Calculated properties

crystal; symmetry; system; measured; functional; remark; result
Cs3KAu4; Pm-3m; -; -; DFT (PBEsol); -; "lowest optical phonon at the zone centre (negative if imaginary) 12.35 cm⁻¹; mean electronic relative permittivity 4.245; long-wavelength refractive index (mean over directions) 2.060; birefringence (extraordinary less ordinary index) 0.000"
HSF; P2_12_12_1; -; -; r2SCAN+D4; doubtful: it relaxed to a cell whose proportions differ from the given one's by over 8%; volume 12.0 Å³ per atom
CdCuOS; P4/nmm; -; -; DFT (r2SCAN); -; "density of states within about 0.2 eV of the Fermi level 0.243 states/eV per atom; shear modulus (Hill average) 22.89 GPa; Young's modulus (Hill average) 61.35 GPa; elastic constant C11 216.3 GPa; elastic constant C12 99.80 GPa; elastic constant C13 22.40 GPa"
Ge2Sn; Imm2; -; -; DFT (r2SCAN); without LO-TO splitting; top optical phonon 269 cm⁻¹
Al5P3As2; Imm2; at 4 GPa; -; GW (G0W0 from r2SCAN); -; calculated band gap 2.05 eV
TaNbCo6Al4; I4/mmm; -2.25% isotropic strain within the (001) plane; -; DFT (r2SCAN); -; strain normal to the (001) plane 1.906 %
Ti6InGaN2; Fm-3m; -; -; PET-OMAD-S (machine-learned potential); -; bulk modulus 150 GPa
SrCaRhGa; R3m; -; -; SevenNet-l3i5 (machine-learned potential); -; energy of formation -0.59 eV per atom
BaAlGaB2O7; R3; -; -; r2SCAN+D3(BJ); -; "mean electronic relative permittivity 2.483; long-wavelength refractive index (mean over directions) 1.576; birefringence (extraordinary less ordinary index) -0.064"
Ir2RhCu; I-4m2; -; -; DFT (r2SCAN); -; volume 13.5 Å³ per atom
tetragonal SrC2; I4/mmm; -; volume 19.09 Å³/atom (diffraction); DFT (PBEsol); -; volume 18.4 Å³ per atom
BaSc2S2Se2; Cccm; -; -; PET-OMAD-S (machine-learned potential); -; energy of formation -1.77 eV per atom